Simulation summary

formula, space group, system, method, remark, volume [Å³/atom], expt.
tetragonal SRO, I4/mcm, -0.5% biaxial strain parallel to (110), r2SCAN meta-GGA, -, 12.0, unstrained SrRuO3 (Pnma): volume = 12.08 Å³/atom (diffraction)
rhombohedral In2PSb, R3m, pressurized to 6 GPa, DFT (PBEsol), -, 27.2, -
hexagonal YPd2Al3, P6/mmm, +1.5% biaxial strain parallel to (10-10), r2SCAN meta-GGA, -, 17.8, -
monoclinic In2Ga2Te5S, Cm, -, r2SCAN+rVV10, -, 30.6, -
trigonal Hf3TiSe5Te3, P3m1, pressurized to 8 GPa, rVV10, -, 23.1, -
tetragonal CoNi3Ga4Ge4, I-42m, -, r2SCAN meta-GGA, -, 14.3, -
orthorhombic CaMg2CdO4, Cmmm, -, r2SCAN meta-GGA, -, 11.7, -
tetragonal Ba4AsBiO, I4mm, -, r2SCAN meta-GGA, -, 35.8, -
rhombohedral Ta2W3Ge, R-3m, -, r2SCAN+SOC, -, 16.7, -
tetragonal CrMoPt8, P4/m, -, BEEF-vdW, doubtful: the cell isn't fully relaxed, 15.4, -
Zr2TiPt3GeSi2, Imm2, -, DFT (PBEsol), -, 18.2, -
cubic TaTiWMo, F-43m, -, AM05, -, 15.9, -
rhombohedral TiNb2AlC3, R3m, -, r2SCAN meta-GGA, -, 11.9, -
monoclinic SrTiF5, C2/c, -, HSE06 hybrid DFT, -, 16.7, -
tetragonal Fr2NaGaCl5F, I4mm, -, r2SCAN meta-GGA, -, 26.9, -
In4Se5S, Pm, -, DFT (PBEsol), -, 26.2, -
CaS2, I4/mcm, -, r2SCAN meta-GGA, -, 21.0, -
monoclinic AuCdI3, C2/m, -, HSE06+D3(BJ), -, 33.1, -
cubic Ca2ScNbO6, Fm-3m, -, MACE-MPA-0 (machine-learned potential), -, 13.3, -
rhombohedral SnHfO3, R3m, R3c starting geometry, r2SCAN meta-GGA, -, 14.4, -
orthorhombic BaZnTe2O7, Ama2, pressurized to 5 GPa, HSE06 hybrid DFT, -, 13.5, "BaZnTe2O7 (Ama2) at ambient pressure: volume = 14.12 Å³/atom (296 K, diffraction)"
monoclinic InAl3Ga2N6, Cm, +1.5% biaxial strain parallel to (001), r2SCAN meta-GGA, -, 11.7, -
tetragonal Tl2ZnF4, I4/mmm, -, r2SCAN meta-GGA, -, 16.7, -
tetragonal CdHgS2, P-4m2, (3+3) SL, Stillinger-Weber (force field), -, 25.0, -
rhombohedral Mg2Zn3S2Se3, R3m, -, r2SCAN50, -, 22.6, -
CdHg3Te4, R3m, -, Stillinger-Weber (force field), -, 33.8, -
monoclinic Cd3Hg3Se2Te4, Cm, -1.2% [010] uniaxial strain, r2SCAN+rVV10, -, 32.4, -
orthorhombic InGaTe3, Cmc21, -, PET-OMat-S+D3(BJ) (machine-learned potential), -, 31.7, -
monoclinic In5P2As2Sb, Cm, -, PET-OMat-S (machine-learned potential), -, 29.6, -
tetragonal CaSnTe2, P4/mmm, -, SG4, -, 31.2, -
tetragonal Ti4PtLi, P4/mmm, -, PET-OMat-S (machine-learned potential), -, 16.9, -
monoclinic Se2S, C2, +2.4% biaxial strain parallel to (010), r2SCAN+D3(BJ), -, 26.7, -